Formula, Space group, System, Theory, Remark, ΔEf [eV/atom], observed
WCTe, Cmc21, "atomically thin sheet, 1 layer", PBEsol, doubtful: it includes the strain energy of another functional's geometry, 0.57, -
ZnSnS3, R3c, -, revTPSS, doubtful: it includes the strain energy of another functional's geometry, -0.44, -
ordered PdAs0.5P1.5, P1, -, PET-OMat-S (machine-learned potential), -, -0.39, -
InAl2P3, P3m1, -, r2SCAN, doubtful: it includes the strain energy of another functional's geometry, -0.59, -
MoGeSi, Cmcm, -, optB88-vdW, doubtful: it includes the strain energy of another functional's geometry, -0.14, -
Zr2NbMoC4, C2/m, -, MACE-MPA-0 (machine-learned potential), -, -0.60, -
Hf2NbTi2C5, Imm2, -, PBE, doubtful: it includes the strain energy of another functional's geometry, -0.87, -
SiGe3P4Br4, C2, -, rev-vdW-DF2, -, -0.03, -
Cu2WS2Se2, Cmm2, -, PBE+D3(BJ), -, -0.34, -
GaPN2O, Cm, -, revPBE, -, -0.74, -
GeSb2Te4, R3m, -, LDA, doubtful: it includes the strain energy of another functional's geometry, -0.08, GeSb2Te4 (phase not stated): formation enthalpy -0.136 eV/atom
bixbyite In2O3, Ia-3, -, PBEsol+D3(BJ), doubtful: it includes the strain energy of another functional's geometry, -1.74, "formation enthalpy -925.8 kJ/mol (298 K, Kubaschewski thermochemical tables)"
Janus SnSSe, -, "atomically thin sheet, 1 layer", PBEsol, doubtful: it includes the strain energy of another functional's geometry, -0.38, -
Ti3Cr2N5, C2/m, -, LDA, doubtful: it includes the strain energy of another functional's geometry, -1.85, -
ordered In1.5Ga0.5O3, R3, -, PBE+D3(BJ), doubtful: it includes the strain energy of another functional's geometry, -1.67, -
chalcopyrite cadmium tin diarsenide, I-42d, -, PBE, -, -0.14, "formation enthalpy -60.7 kJ/mol, or -0.157 eV/atom"
Ba2InBi, Amm2, -, PET-OMat-S (machine-learned potential), -, -0.67, -
rocksalt lutetium monobismuthide, -, -, r2SCAN, -, -0.93, -
HfZrNbN3, I4mm, -, PET-OMat-S (machine-learned potential), -, -1.55, -
Cs2PdBr4, P4/mmm, -, LDA, doubtful: it includes the strain energy of another functional's geometry, -1.41, -
rocksalt lead(II) telluride, -, -, PBE+SOC, doubtful: it includes the strain energy of another functional's geometry, -0.36, "formation enthalpy -69.45 kJ/mol, or -0.3599 eV/atom (298 K)"
Ag3In4Sb, Pm, -, PBEsol, -, 0.02, -
ordered K0.25Na0.75Au2, P3m1, -, PET-MAD-S 1.6 (machine-learned potential), -, -0.34, -
ordered Sn0.125Si0.875C, F-43m, -, MACE-MPA-0 (machine-learned potential), -, -0.09, -